First-principles data

Formula, Symmetry, Case, experimental value, Theory, Remark, Result
polar orthorhombic (Pca21) ZrO2 with S on 3.12% of the anion sites, -, "stress-free, Zr32O62S2 cell", -, hybrid DFT (HSE06), not checked against measurements, lattice constant a 5.297 Å; lattice constant b 5.094 Å; lattice constant c 5.099 Å
"h-BN-like GaN with 41.7% In substitution on the cation sublattice, layers constrained to be planar", -, "cell and ions relaxed to zero stress, single Ga28In20N48 SQS cell", -, DFT (r2SCAN), not checked against measurements, lattice constant a 3.478 Å; lattice constant c 4.887 Å
"wurtzite-type AlN with yttrium on 8.33% of the cation sites, segregated to every second (0001) plane", -, "no external stress, supercell composition Al44Y4N48", -, DFT (PBEsol), not checked against measurements, lattice constant a 3.172 Å; lattice constant c 5.032 Å
cubic (B1) Al0.67Sc0.33N with 4.17% cation-site Ca and 4.17% anion-site O substitution, -, "cell and ions relaxed to zero stress, single Al30Sc16Ca2N46O2 SQS cell", -, r2SCAN+rVV10, not checked against measurements, lattice constant a 4.250 Å
"wurtzite AlN alloyed with Mg and Si at 16.7% and 16.7% of the cation sites, respectively", -, "film orientation (0001), +3% biaxial strain, Al32Mg8Si8N48 simulation cell, one quasi-random structure", -, r2SCAN+rVV10, not checked against measurements, lattice constant a 3.210 Å; lattice constant c 4.884 Å
perovskite-phase SrTiO3 with Ca occupying 3 of the Sr sites in 8 formula units, -, "unstressed Pm structure, one quasi-random configuration, a ≤ b ≤ c in pseudocubic notation", -, r2SCAN+rVV10, not checked against measurements, lattice constant a 3.858 Å; lattice constant b 3.875 Å; lattice constant c 3.877 Å; volume per formula unit 57.95 Å³
polar orthorhombic (Pca21) Hf0.5Zr0.5O2 with V on 12.5% of the cation sites and compensating vacancies on 3.12% of the cation sites, -, "stress-free, one quasi-random Zr14Hf13V4O64 cell", -, DFT (r2SCAN), not checked against measurements, lattice constant a 5.371 Å; lattice constant b 4.999 Å; lattice constant c 5.079 Å
polar orthorhombic (Pca21) HfO2 with Te on 3.12% of the cation sites, -, "stress-free, one quasi-random Hf31TeO64 cell", -, DFT (r2SCAN), not checked against measurements, lattice constant a 5.259 Å; lattice constant b 5.039 Å; lattice constant c 5.065 Å
anatase-phase TiO2 in which silicon replaces 1 of the titanium atoms in 8 formula units, -, "(001) film at -2% biaxial strain, space group P2, the ideal anatase cell's axes a ≤ b", -, DFT (LDA), not checked against measurements, lattice constant a 3.627 Å; lattice constant b 3.627 Å; lattice constant c 9.680 Å; volume per formula unit 31.82 Å³; largest deviation of a cell angle from 90° 0.9 degrees
rutile-type TiO2, -, "(001) thin film at an equibiaxial strain of 0%, P42/mnm phase, axes of the rutile prototype with a ≤ b", -, r2SCAN+rVV10, not checked against measurements, lattice constant a 4.584 Å; lattice constant b 4.584 Å; lattice constant c 2.951 Å; volume per formula unit 31.00 Å³
wurtzite Al0.83Sc0.17N alloyed with In at 12.5% of the cation sites, -, "cell and ions relaxed to zero stress, single Al34Sc8In6N48 SQS cell", -, r2SCAN+rVV10, not checked against measurements, lattice constant a 3.229 Å; lattice constant c 5.104 Å
Ti3AlN, Pm-3m, -, a = 4.112 Å (powder), DFT (r2SCAN), the lattice has imaginary phonons at 295 K in one or more functionals, lattice constant a 4.112 Å
WAlB, Cmcm, -, "a = 3.202, b = 13.906, c = 3.102 Å (single crystal, 293 K, single-crystal diffraction, on the paper's own axes)", RPBE, -, lattice constant a 3.2387 Å; lattice constant b 14.0601 Å; lattice constant c 3.1352 Å
rutile TiO2 with 1 Ti replaced by Ge in a supercell of 8 formula units, -, "P1 phase, epitaxially strained in the (101) plane to match SnO2, axes of the ideal rutile parent cell", -, r2SCAN+rVV10, not checked against measurements, lattice constant a 4.736 Å; lattice constant b 4.747 Å; lattice constant c 2.923 Å; volume per formula unit 32.79 Å³; largest deviation of a cell angle from 90° 3.8 degrees
CaNi2Zn3, P6/mmm, -, "a = 8.981, c = 4.066 Å (single crystal, 298 K, single-crystal X-ray diffraction)", DFT (r2SCAN), -, lattice constant a 8.893 Å; lattice constant c 4.041 Å
wurtzite AlN with Sc on 27.1% of the cation sites, -, "stress-free, one quasi-random Al35Sc13N48 cell", -, hybrid DFT (HSE06), -, lattice constant a 3.230 Å; lattice constant c 5.005 Å
"Ca/Zr co-doped zinc-blende Al0.75Sc0.25N (2.08% Ca and 2.08% Zr, as fractions of cation sites)", -, "cell and ions relaxed to zero stress, single Al34Sc12ZrCaN48 SQS cell", -, DFT (LDA), not checked against measurements, lattice constant a 4.487 Å
"yttrium-doped zinc blende Al0.75Sc0.25N, 16.7 at.% on the cation sublattice", -, "cell and ions relaxed to zero stress, single Al28Sc12Y8N48 SQS cell", -, DFT (PBEsol), not checked against measurements, lattice constant a 4.630 Å
orthorhombic platinum dibismuthide, -, lattice parameters a < b < c, -, DFT (r2SCAN), "without dispersion, so weakly bound layers or chains may lie too far apart", lattice constant a 6.797 Å; lattice constant b 6.873 Å; lattice constant c 13.507 Å
perovskite SrTiO3 with 2 Y for Sr and 2 Al for Ti in 8 formula units, -, "one quasi-random cell, stress-free, space group P1, pseudocubic axes a ≤ b ≤ c", -, r2SCAN+rVV10, not checked against measurements, lattice constant a 3.838 Å; lattice constant b 3.846 Å; lattice constant c 3.849 Å; volume per formula unit 56.82 Å³; mean bond angle at the anions that join octahedra 163.8 degrees; largest deviation of a cell angle from 90° 0.1 degrees
rock salt GaN with In on 16.7% of the cation sites, -, "stress-free, one quasi-random Ga40In8N48 cell", -, DFT (LDA), not checked against measurements, lattice constant a 4.270 Å
Zr9Pt11, I4/m, -, "a = 10.297, c = 6.888 Å (diffraction)", DFT (r2SCAN), -, lattice constant a 10.432 Å; lattice constant c 6.814 Å
"cadmium-doped zinc blende ZnO, 4.17 at.% on the cation sublattice", -, "cell and ions relaxed to zero stress, single Zn46Cd2O48 SQS cell", -, DFT (r2SCAN), not checked against measurements, lattice constant a 4.573 Å
NaCl-type GaN with 4.17% Zn and 4.17% Hf substitution on the cation sublattice, -, "cell and ions relaxed to zero stress, single Ga44Zn2Hf2N48 SQS cell", -, r2SCAN+rVV10, not checked against measurements, lattice constant a 4.235 Å